{"formula": "Cs2GdMn(CN)6", "sg": "Fm-3m, #225", "xc": "r2SCAN", "density [g/cm³]": 3.29, "energy above competing phases [meV/atom]": 63, "cohesive energy [eV/atom]": 5.68}
{"formula": "intermetallic LuTaRu2", "sg": "Fm-3m, #225", "xc": "PBE", "formation energy [eV per atom]": -0.46}
{"formula": "intermetallic Gd2HfOs6", "sg": "R-3m, #166", "xc": "r2SCAN", "largest atomic moment [μB]": 7.08, "magnetisation [T]": 1.01, "size of the spin polarisation at Fermi level [%]": 11, "lead of parallel spins over the best other order [meV per magnetic atom]": 5}
{"formula": "Y3Mn3Ga2Al", "sg": "P-62m", "xc": "r2SCAN", "formation energy [eV per atom]": -0.47}
{"formula": "Ta3B4 (tantalum boride)", "sg": "Immm, #71", "xc": "r2SCAN", "theoretical band gap [eV]": 0.00}
{"formula": "LiAlSe2", "sg": "Pna21", "xc": "r2SCAN", "volume [Å³ per atom]": 23.3}
{"formula": "KFeMo2O8", "sg": "P-3m1", "xc": "r2SCAN", "theoretical band gap [eV]": 2.12}
{"formula": "Ra2SbI", "sg": "R-3m, #166", "xc": "r2SCAN+rVV10", "formation energy [eV per atom]": -1.56}
{"formula": "CaRu4O8", "sg": "I4/m", "xc": "r2SCAN", "formation energy [eV per atom]": -1.42}
{"formula": "TiFe2C (titanium iron carbide)", "sg": "P4/nmm, #129", "xc": "r2SCAN+rVV10", "volume [Å³ per atom]": 11.2}
{"formula": "Pb2MoO5 (lead molybdenum oxide)", "sg": "C2/m, #12", "xc": "r2SCAN+U", "formation energy [eV per atom]": -1.74, "lab value": "formation enthalpy = -1274 kJ/mol (298.15 K, solution calorimetry)"}
{"formula": "MgHfF6", "sg": "P312", "xc": "r2SCAN0", "formation energy [eV per atom]": -3.96}
{"formula": "intermetallic Pt2Sn3", "sg": "P63/mmc, #194", "xc": "r2SCAN", "magnetic moment [μB per atom]": 0.00}
{"formula": "BaPdTe", "sg": "P63/mmc", "xc": "PBE", "volume [Å³ per atom]": 29.8}
{"formula": "Ga2(BO3)F3", "sg": "R32, #155", "xc": "DD-r2SCANH with spin-orbit coupling", "theoretical band gap [eV]": 9.00}
{"formula": "Sr2CoMoO6 (strontium cobalt molybdenum oxide)", "sg": "R-3, #148", "xc": "r2SCAN+rVV10", "largest atomic moment [μB]": 2.58, "magnetisation [T]": 0.00}
{"formula": "Li3GdBr6 (lithium gadolinium bromide)", "sg": "C2/m, #12", "xc": "PBE", "formation energy [eV per atom]": -1.68}
{"formula": "Ta4MoC5", "sg": "I4/m", "case": "compare: mixture", "xc": "PBE", "volume in PBE [Å³ per atom]": 11.07, "formation energy in PBE [eV per atom]": -0.444}
{"formula": "Na3Fe2CuAs3 (sodium iron copper arsenide)", "sg": "Cmme, #67", "xc": "r2SCAN", "largest atomic moment [μB]": 3.04, "magnetisation [T]": 0.00, "lead of parallel spins over the best other order [meV per magnetic atom]": -233}
{"formula": "LiY2PS2", "sg": "P-3m1, #164", "xc": "r2SCAN+rVV10", "magnetic moment [μB per atom]": 0.00}
{"formula": "CsCrO2 (cesium chromium oxide)", "sg": "C2/m, #12", "xc": "r2SCAN+U", "volume [Å³ per atom]": 22.9}
{"formula": "Cs3RbSn4", "sg": "R3m", "xc": "HSE06", "theoretical least direct gap [eV]": 1.23}
{"formula": "ScRhGe2 (scandium rhodium germanide)", "sg": "Pnma, #62", "xc": "r2SCAN", "formation energy [eV per atom]": -0.78}
{"formula": "MgZn2-type ZrRe2", "xc": "r2SCAN", "magnetic moment [μB per atom]": 0.00}